Calculated properties

According to SevenNet-l3i5 (machine-learned potential), Rb2ZnCdOSe2 (space group Cm) has a G_Hill of 11.82 GPa, an isotropic Young's modulus in the Voigt–Reuss–Hill (VRH) scheme of 30.12 GPa, a maximum zone-centre vibrational frequency of the computational cell of 559.9 cm⁻¹, a Poisson's ratio (Voigt–Reuss–Hill average) of 0.274, a longitudinal acoustic velocity (polycrystalline average) of 2.876 km/s and an aggregate shear-wave velocity VS of 1.605 km/s.

At the r2SCAN meta-GGA level, rutile SnO2 (space group P4_2/mnm) (+2% equibiaxial strain in (100)) shows a volume of 12 Å³ per atom. In experiments on unstrained SnO2 (P42/mnm), the volume is 11.91 Å³/atom (diffraction).